Calculated properties

Cu$_{3}$Sb (tricopper antimonide), slab model of the (100) surface, t ≈ 9 Å, outermost Cu atoms replaced with Li by hybrid DFT (HSE06) (remark: doubtful: the step to a band edge, which was taken from another method's bands, may not hold here) -> theoretical E$_{g}$ 0.00 eV
Ge (germanium), (001) facet, 17.3 Å slab, dangling bonds saturated with H by hybrid DFT (HSE06) -> theoretical E$_{g}$ 1.12 eV
SiGe (space group I-4m2) by DFT-PBEsol -> theoretical E$_{g}$ 0.38 eV; vs measured: Si0.5Ge0.5 (alloy, amorphous): optical gap 1.43 eV (film, hydrogenated a-Si,Ge:H, about 50 at.% Ge, magnetron sputtered, Tauc plot)
corundum-type indium(III) oxide, (0001) facet, d$_{slab}$ = 12.1 Å by revPBE+D3(BJ) -> theoretical E$_{g}$ 1.37 eV; vs measured: bulk In2O3 (corundum type, R-3c): band gap 3.0 eV (approximate)
2H-LiNbS$_{2}$, (10$\bar{1}$0) facet, d$_{slab}$ = 14.4 Å by DFT-PBE (remark: doubtful: so small a gap may close between the k-points) -> theoretical E$_{g}$ 0.03 eV
1T-tin diselenide, isolated sheet, thickness 1 layer by HSE06@PBE -> theoretical E$_{g}$ 1.37 eV; vs measured: bulk SnSe2 (P-3m1): band gap 1.0 eV
KMgAs (space group #129), (100) facet, d$_{slab}$ = 9.2 Å by GLLB-SC -> theoretical E$_{g}$ 2.90 eV
TaTi$_{2}$NbO$_{8}$ (space group #47) by hybrid DFT (HSE06) -> theoretical E$_{g}$ 0.00 eV
hexagonal potassium antimonide by DFT (LDA) -> theoretical E$_{g}$ 0.46 eV; vs measured: band gap 1.1 eV (α)
HfTiS6, sheet by DFT (r2SCAN) -> theoretical E$_{g}$ 0.85 eV
Ti2TaMo3 (space group Cmmm), (010) surface, 9.2 Å film by WC -> theoretical E$_{g}$ 0.00 eV
rock-salt magnesium selenide, (110) facet, d$_{slab}$ = 5.8 Å by HSE06@PBE -> theoretical E$_{g}$ 0.97 eV; vs measured: bulk MgSe (zincblende, F-43m): band gap 4.0 eV
CsRbSn$_{4}$Cl$_{5}$Br$_{5}$ (space group #1) by HSE06@PBE -> theoretical E$_{g}$ 3.75 eV
MnFeCo$_{2}$ (space group #44), (010) facet, d$_{slab}$ = 6.0 Å by DFT-PBE -> theoretical E$_{g}$ 0.00 eV
hexagonal sodium bismuthide (space group #194), (0001) facet, d$_{slab}$ = 14.4 Å by DFT (r2SCAN) -> theoretical E$_{g}$ 0.47 eV; vs measured: Na3Bi (P63/mmc): band gap 0.3 eV (film, 2 layers, 5 K, scanning tunnelling spectroscopy)
TaS2 (space group R-3m), sheet, 3 layers by optB88-vdW -> theoretical E$_{g}$ 0.00 eV
wurtzite zinc telluride (space group #186) by PBE+D3(BJ) -> theoretical E$_{g}$ 1.08 eV; vs measured: ZnTe (P63mc): band gap 2.3 eV (nanostructure, micro-photoluminescence of single nanowires at room temperature)
NiFe$_{7}$N$_{2}$ (space group #123) by DFT-PBE -> theoretical E$_{g}$ 0.00 eV
WMo (space group Pmm2) by DFT-PBE -> theoretical E$_{g}$ 0.00 eV
orthorhombic iridium monosilicide by r2SCAN+SOC -> theoretical E$_{g}$ 0.00 eV
BeFeNi2 (space group P4/mmm), (110) surface, 3.6 Å film by DFT-PBE -> theoretical E$_{g}$ 0.00 eV
Sc$_{2}$GaAlSe$_{6}$ (space group #146) by DFT-PBEsol -> theoretical E$_{g}$ 0.43 eV
In$_{2}$SeS (space group #156), isolated sheet, 4L by DFT (LDA) -> theoretical E$_{g}$ 0.57 eV
MnCoSi (space group #62), (010) facet, d$_{slab}$ = 5.3 Å by DFT (LDA) -> theoretical E$_{g}$ 0.00 eV
GaP (gallium phosphide), (110) facet, d$_{slab}$ = 3.8 Å by PBE+D3(BJ) -> theoretical E$_{g}$ 1.84 eV; vs measured: bulk GaP (zincblende, F-43m): band gap 2.3 eV (300 K)
AgCrTe$_{2}$ (space group #164), (11$\bar{2}$0) facet, d$_{slab}$ = 8.3 Å by AM05 -> theoretical E$_{g}$ 0.00 eV
YSc$_{2}$AlN$_{4}$ (space group #139) by hybrid DFT (HSE06) -> theoretical E$_{g}$ 1.37 eV
B$_{2}$CSe (space group #160), isolated sheet, thickness 1 layer by DFT (LDA) -> theoretical E$_{g}$ 0.54 eV
SnGe$_{2}$Si$_{21}$ (space group #8) by PBE0@PBE -> theoretical E$_{g}$ 1.65 eV
corundum-type titanium(III) oxide (space group #167), (0001) facet, d$_{slab}$ = 4.7 Å by AM05 -> theoretical E$_{g}$ 0.00 eV; vs measured: bulk Ti2O3 (corundum, R-3c): band gap 0.2 eV (298 K)
wurtzite aluminum phosphide, (10$\bar{1}$0) facet, d$_{slab}$ = 13.4 Å by r2SCAN+D3(BJ) -> theoretical E$_{g}$ 2.09 eV; vs measured: bulk AlP (phase not stated): band gap 2.5 eV (rounded value)
AlN (aluminum nitride), (10$\bar{1}$0) facet, d$_{slab}$ = 13.5 Å by HSE06@PBE -> theoretical E$_{g}$ 3.94 eV; vs measured: bulk AlN (2H, P63mc): band gap 6.2 eV (300 K)